DFT results

formula  symmetry  case  theory  remark  result  lab value
tetragonal GaAl₂N₃  I-4m2  +0.8% uniaxial strain along [100]  PET-OMat-S (machine-learned potential)  -  strain energy per atom 0.654 meV per atom; uniaxial stress (tension positive) 2.386 GPa  -
trigonal In₆P₄AsSb  P3m1  -  DFT-PBEsol  without LO-TO splitting  highest phonon wavenumber at q = 0 (without LO–TO splitting) 319 cm-1  -
monoclinic RbK₃Zn₂As₂H₂  Pm  -  M06-SX  -  calculated band gap 2.3 eV  -
rhombohedral CdGeO₃  R-3  on the lattice of ZnGeO3  DFT-r2SCAN  -  lowest ω_opt(Γ) (< 0 if imaginary) 135.8 cm-1; ε∞ (isotropic average) 3.956; long-wavelength index of refraction (isotropic average) 1.989; ne − no -0.039  -
WAu5  Cmmm  -  EAM (force field)  doubtful: it relaxed to a cell whose proportions differ from the given one's by over 8%  lowest ω_opt(Γ) (< 0 if imaginary) 67.62 cm-1  -
tetragonal BeGeN₂  I-42d  +2.4% biaxial strain in the (001) plane, other dimensions held  DFT-r2SCAN  -  calculated Eg^dir 3.672 eV  unstrained BeGeN2 (Pmc21): band gap = 4.9 eV (powder, diffuse reflectance)
orthorhombic La₂PdGa  Amm2  -  SevenNet-l3i5 (machine-learned potential)  doubtful: it relaxed to a cell whose proportions differ from the given one's by over 8%; without LO-TO splitting  highest phonon wavenumber at q = 0 (without LO–TO splitting) 139 cm-1  -
trigonal Li₂SnN₂  P-3m1  -  DFT-r2SCAN  -  low-frequency dielectric constant 16  -
rhombohedral ZnAl₄As₄S  R3m  +2.4% biaxial strain in the (0001) plane, other dimensions held  PET-OMat-S (machine-learned potential)  -  strain energy per atom 12.78 meV per atom; half-trace of the in-plane stress tensor (compression negative) 3.520 GPa  -
monoclinic Zn₂Si₂PAs₃  C2  +2% biaxial strain in the (001) plane  evGW0@r²SCAN  -  calculated Eg^dir 1.775 eV  -
orthorhombic Zr₃B₄  Immm  -  DFT-HSE06  without LO-TO splitting  highest phonon wavenumber at q = 0 (without LO–TO splitting) 717 cm-1  -
tetragonal Zn₄SSe₂Te  I-42m  -3% uniaxial strain along [001]  DFT-r2SCAN  -  atomic volume 23 A^3/atom  -
orthorhombic ordered InP₀.₇₅Sb₀.₂₅  Amm2  +0.75% biaxial strain in the (100) plane  DFT-r2SCAN  -  lattice parameter a 4.266 angstrom; unit cell dimension b 8.659 angstrom; unit-cell parameter c 12.24 angstrom; density 4.949 g cm⁻³; avg. NN distance rNN 2.602 angstrom; d_min(In–first shell) 2.558 angstrom  -
orthorhombic Na₃Ta₂NbO₉  Cmmm  -  DFT-PBEsol  doubtful  electron band mass 0.40 m0  -
CrSnO4  P213  -  DFT-PBEsol  without LO-TO splitting  highest phonon wavenumber at q = 0 (without LO–TO splitting) 910 cm-1  -
cubic AuCoP  F-43m  -  DFT-HSE06  -  lowest ω_opt(Γ) (< 0 if imaginary) 137.4 cm-1  -
high-pressure clinoenstatite (MgSiO3)  C2/c  -2.25% biaxial strain in the (001) plane  DFT-HSE06  without LO-TO splitting  highest phonon wavenumber at q = 0 (without LO–TO splitting) 1097 cm-1  unstrained MgSiO3 (R-3): highest zone-centre phonon = 802 cm⁻¹ (powder, 293 K, Raman spectroscopy)
tetragonal ordered InP₀.₄Sb₀.₆  I-4m2  -  optB86b-vdW  doubtful: it includes the strain energy of another functional's geometry  formation energy from the elements -0.1 eV atom⁻¹  -
monoclinic Mn₄ZnSSeTe₃  Cm  -  DFT-PBEsol  not the ground state; without LO-TO splitting  highest phonon wavenumber at q = 0 (without LO–TO splitting) 293 cm-1  -
monoclinic Li₂SiO₃  Cc  -  DFT-PBEsol  -  low-frequency dielectric constant 6  Li2SiO3 (Cmc21): static permittivity = 6.7 (1 kHz to 10 MHz)
rhombohedral Mg₅Sn₃Se₈  R-3m  -  PET-OMat-S (machine-learned potential)  without LO-TO splitting  highest phonon wavenumber at q = 0 (without LO–TO splitting) 236 cm-1  -
hexagonal SrNiO₃  P6₃mc  -  PET-MAD-S 1.6 (machine-learned potential)  without LO-TO splitting  highest phonon wavenumber at q = 0 (without LO–TO splitting) 677 cm-1  -
trigonal Sn₂TiS₃Se₃  P3m1  at 2 GPa  evGW0@r²SCAN  -  calculated band gap 1.2 eV  -
monoclinic Y₄O₄I₃Br  Cm  -  r²SCAN+D3(BJ)  -  density 4.849 g cm⁻³; avg. NN distance rNN 2.537 angstrom; lattice parameter a 19.53 angstrom; unit cell dimension b 4.026 angstrom; unit-cell parameter c 7.675 angstrom; conventional-cell β 92.72 °  -